Calculated properties

## VKO$_{3}$ (Pbcm, No. 57)
r2SCAN results
bulk modulus B: 32 GPa
experiment: bulk modulus 84.7 GPa (single crystal, isothermal, linear P-V fit, single-crystal XRD)

## GaMn$_{2}$B$_{2}$ (Cmmm, No. 65)
r2SCAN results
bulk modulus B: 137 GPa

## ZrOS (P213)
r2SCAN results
bulk modulus B: 143 GPa

## PtLa$_{3}$Si$_{3}$ (Imm2, No. 44)
r2SCAN+rVV10 results
bulk modulus B: 82 GPa

## Ba$_{2}$SrB$_{2}$O$_{6}$ (C2/m, No. 12)
r2SCAN results
bulk modulus B: 81 GPa

## cubic Ti2TcIr (Fm-3m)
r2SCAN+rVV10 results
bulk modulus B: 246 GPa

## BiLaBa$_{2}$O$_{6}$ (C2/m, No. 12)
r2SCAN results
bulk modulus B: 115 GPa

## Ti2W (P-3m1)
PBEsol results
bulk modulus B: 173 GPa

## Ni$_{47}$NbGe$_{16}$ (I4/mmm, No. 139)
r2SCAN results
bulk modulus B: 213 GPa

## AuLaGe (P6$_{3}$mc, No. 186)
r2SCAN results
bulk modulus B: 86 GPa

## Y$_{4}$Ge$_{2}$N (I4/mmm, No. 139)
r2SCAN results
bulk modulus B: 89 GPa

## orthorhombic CdCu$_{2}$GeS$_{4}$
r2SCAN+rVV10 results
bulk modulus B: 80 GPa

## Sr2Fe2OSe2F2 (I4/mmm)
r2SCAN results
bulk modulus B: 74 GPa

## MgAg$_{2}$SiSe$_{4}$ (Pc, No. 7)
r2SCAN results
bulk modulus B: 51 GPa

## In$_{3}$CuSe$_{5}$ (P1, No. 1)
r2SCAN+rVV10 results
bulk modulus B: 38 GPa

## InNbNi$_{2}$ (Fm$\bar{3}$m, No. 225)
r2SCAN results
bulk modulus B: 183 GPa

## inverse spinel In$_{2}$MgS$_{4}$ (Imma, No. 74)
LDA results
bulk modulus B: 77 GPa

## LaSr$_{5}$O$_{6}$ (C2/m, No. 12)
r2SCAN results
bulk modulus B: 99 GPa

## Pd$_{5}$Te$_{6}$ (C2/m, No. 12)
r2SCAN results
bulk modulus B: 60 GPa

## AuSn$_{15}$Te$_{16}$ (No. 160)
r2SCAN+rVV10 results
bulk modulus B: 34 GPa

## Ca24CrRu5O36 (P-3)
r2SCAN results
bulk modulus B: 119 GPa

## HgMgTe$_{2}$ (R3m, No. 160)
r2SCAN+rVV10 results
bulk modulus B: 41 GPa

## Ga$_{3}$Zn$_{5}$Sr$_{2}$ (P4mm, No. 99)
r2SCAN results
bulk modulus B: 59 GPa

## IrTe2 (P-3m1)
r2SCAN+rVV10 results
bulk modulus B: 64 GPa
experiment: bulk modulus 132 GPa

## AlHg$_{2}$CuTe$_{4}$ (I$\bar{4}$2m, No. 121)
r2SCAN results
bulk modulus B: 47 GPa

## SrMg5P4 (P-3m1)
r2SCAN results
bulk modulus B: 62 GPa

## OsDy$_{3}$Si$_{3}$ (C2/m, No. 12)
r2SCAN results
bulk modulus B: 110 GPa

## Ir$_{2}$Fe (Immm, No. 71)
r2SCAN results
bulk modulus B: 279 GPa

## 10H-SiC (P3m1)
r2SCAN+rVV10 results
bulk modulus B: 230 GPa
experiment: SiC (zinc-blende (B3, 3C), F-43m): bulk modulus 221 GPa (powder, 300 K, in situ synchrotron XRD)

## WMgYNaO$_{6}$ (P2$_{1}$, No. 4)
r2SCAN results
bulk modulus B: 141 GPa

## SnNb$_{3}$H (Ama2, No. 40)
r2SCAN results
bulk modulus B: 173 GPa

## AlZnAu$_{2}$ (P4mm, No. 99)
r2SCAN results
bulk modulus B: 115 GPa